DFT results

Formula  Space group  System  Theory  Remark  Result  observed
CsH₂RbSe₂  Pm, monoclinic  -  r²SCAN+SOC  -  volume 32.1 Å³/atom  -
Zr-Cu compound Zr₄Cu  I4/mmm, tetragonal  -  HSE06 hybrid DFT  -  lowest optical phonon at the zone centre (negative if imaginary) 81.89 cm⁻¹  -
As₂In₅N₃  R3m, rhombohedral  -  PET-OMat-S (machine-learned potential)  -  energy of formation 0.13 eV/atom  -
manganese carbide Mn₂C  I4/mcm, tetragonal  -  LAK  -  net moment 1.82 μB/atom  -
gold mercury aluminum sulfide AuHg₂AlS₄  I-42m, tetragonal  -  HSE06 hybrid DFT  -  calculated smallest direct gap 0.945 eV  -
Mg-Zr-Co compound MgZrCo₄  F-43m, cubic  -  EAM (force field)  without LO-TO splitting  top optical phonon 362 cm-1  -
BaO₉Sn₂Sr₂Zr  P3m1, trigonal  -  MACE-MPA-0 (machine-learned potential)  -  energy of formation -2.69 eV/atom  -
lithium bismuth sulfide LiBiS₂  R-3m, rhombohedral  -1.5% biaxial strain in the (0001) plane  evGW@r²SCAN  -  calculated band gap 2.32 eV  -
Bi7SbSe12  Pm  -  PET-OMat-S+D3(BJ) (machine-learned potential)  -  volume 27.2 Å³/atom  -
strontium zirconium lead oxide Sr₄ZrPb₃O₁₂  P-1, triclinic  -0.8% biaxial strain in the (010) plane  GGA-PBEsol  -  static permittivity 23.5  -
W-Ru-Cu compound WRuCu₂  Cmcm, orthorhombic  -  PET-MAD-S 1.6 (machine-learned potential)  -  volume 13.2 Å³/atom  -
AlGa₃P₂Sb₂  C2, monoclinic  -2% biaxial strain in the (100) plane  PET-OMAD-S (machine-learned potential)  -  energy relative to the unstrained cell 5.802 meV/atom; mean in-plane stress, positive in tension -1.978 GPa  -
Sc-Pd-Hg compound Sc₄PdHg  P4/mmm, tetragonal  -  r2SCAN meta-GGA  -  calculated band gap 0.00 eV  -
YZn5  F-43m  -  r²SCAN+SOC  -  volume 16.9 Å³/atom  YZn5 (P6/mmm): volume 17.00 Å³/atom (diffraction)
scandium oxide Sc₆O  P-31m, trigonal  -  WC  -  density of states within about 0.2 eV of the Fermi level 1.546 states/eV per atom  -
Na2HfSeO6  R-3  -  r2SCAN meta-GGA  -  mean electron mass 0.52 m_e  -